Formula & Space group & Case & lab value & Theory & Remark & Result \\
\hline
Ga$_5$RuHf & No. 123 & - & - & HSE06 & doubtful: the k-mesh, or the interpolation on it, may be too coarse & density of states within about 0.2 eV of the Fermi level 0.302 states/eV per atom \\
ZnZrSc$_2$N & No. 123 & - & - & LDA & - & density of states within about 0.2 eV of the Fermi level 0.424 states/eV per atom \\
Al$_2$Ga$_2$N$_3$Sb & No. 35 & - & - & M11-L & - & density of states within about 0.2 eV of the Fermi level 0.192 states/eV per atom \\
manganese aluminum boride MAB phase & No. 65 & uniaxial [100] strain of +2% & unstrained Mn2AlB2 (Cmmm): ordered moment = 0.71 μB (for Mn, 1.6 K, neutron powder diffraction) & HSE06 & - & density of states within about 0.2 eV of the Fermi level 0.104 states/eV per atom; spin polarisation near the Fermi level 93.78 %; largest spin moment on one atom 0.627 μB; energy relative to the unstrained cell 4.947 meV/atom; uniaxial stress, positive in tension 8.898 GPa \\